1. PbCO3 (R3m): GW (G0W0 from PBE) calculated band gap 4.32 eV; vs experiment: PbCO3 (Pnma): band gap = 4.4 eV
2. dicalcium germanide (Ca2Ge) (Pnma, orthorhombic): DFT (r2SCAN) volume per atom 27.9 Å³ per atom; vs experiment: Ca2Ge (P63mc): volume = 31.39 Å³/atom (diffraction)
3. cubic lithium sulfide: DFT (PBE) lowest q = 0 optical phonon frequency ν_opt (minus sign if imaginary) 320.7 1/cm
4. Ge2 Hf1 Si2 Ta3 (Pm, monoclinic), under 3 GPa: WC near-Fermi-level density of states (DOS, window half-width ≈ 0.2 eV) 0.551 states/eV per atom
5. Ca1 S4 Sn2 Zn1 (P4mm, tetragonal), under 2 GPa: DFT-LDA near-Fermi-level density of states (DOS, window half-width ≈ 0.2 eV) 0.191 states/eV per atom
6. delta′-NbN (P63/mmc), +1.6% biaxial strain in the (0001) plane: DFT (PBE) (remark: without LO-TO splitting) top zone-centre optical mode 625 1/cm
7. B2 MgPd, [001] axis strained uniaxially by +3%: PET-MAD-S 1.6 (machine-learned potential) lowest q = 0 optical phonon frequency ν_opt (minus sign if imaginary) 235.8 1/cm
8. Pb2CuTeO6 (I4/m), +1% biaxial strain in the (001) plane: DFT (r2SCAN) directionally averaged hole effective mass (harmonic mean) 1.383 m₀, largest atomic spin magnetic moment 0.688 μB, strain-induced change in total energy 1.540 meV/atom, average in-plane stress (tensile positive) 1.893 GPa